With AM05, we obtain for cubic Cr$_{2}$Ni (space group Fd$\bar{3}$m) (at the lattice parameters of Cr$_{2}$Ir) a calculated band gap of 0.00 eV.
Calculations on Ag2InGaBr4I4 (space group P1) with DD-RSH-CAM yield a calculated band gap of 4.58 eV.
Calculations on tetragonal ordered Rb$_{0.5}$Na$_{0.5}$ZnAs (space group P4mm) with HSE06 yield a calculated band gap of 0.77 eV.
With WC, we obtain for trigonal ordered In$_{0.5}$Ga$_{0.5}$N (space group P3m1) (uniaxially strained by -2% along [0001]) a calculated band gap of 0.42 eV. When In0.5Ga0.5N (alloy, wurtzite, P63mc) is measured, the band gap is 1.75 eV (film, 295 K, optical absorption).